First-principles data

* rosiaite-type calcium metaantimonate: DFT (PBE) calculated band gap Eg 2.72 eV [observed: band gap 3.6 eV (layered structure)]
* lithium gallium ditelluride, (11-20) thin film, ~11 Å thick, indexed on the ordered crystal's axes, outermost Te replaced by S: HSEsol calculated band gap Eg 1.48 eV
* Pt3Se4Te2 (P3m1): DFT-LDA calculated band gap Eg 0.00 eV
* Ga2AlPAs2 (P3m1): PBE+D3(BJ) calculated band gap Eg 1.15 eV
* ordered Ga0.5Al0.5N (Pmn2_1), (100) surface, slab thickness = 7.9 Å: HSE06@PBE calculated band gap Eg 3.52 eV
* zirconium disulphide (P6_3mc): HSE06@PBE calculated band gap Eg 1.77 eV [observed: ZrS2 (P-3m1): band gap 1.7 eV]
* ordered Sb2S1.5Se1.5 (Pm), freestanding sheet, 2L: DFT-LDA calculated band gap Eg 0.81 eV [observed: Sb2S1.5Se1.5 (alloy, Pnma): band gap 1.33 eV (nanostructure, optical absorption)]
* PdF2-type magnesium difluoride, (001) surface, slab thickness = 4.9 Å: HSE06@PBE calculated band gap Eg 8.07 eV [observed: bulk MgF2 (P42/mnm): band gap 12.4 eV (reflectance)]
* Hf4CN (Cmmm), (010) surface, 15.2 Å film: DFT-LDA calculated band gap Eg 0.00 eV
* Cs3BrI2 (Cmmm), (100) surface, slab thickness = 12.6 Å: PBE+D3(BJ) calculated band gap Eg 3.70 eV
* Ga4AlZn3 intermetallic (Imm2): DFT (PBE) calculated band gap Eg 0.00 eV
* lithium tetrathiophosphate (I-42m), (100) surface, slab thickness = 14.0 Å: HSE06@PBE calculated band gap Eg 3.12 eV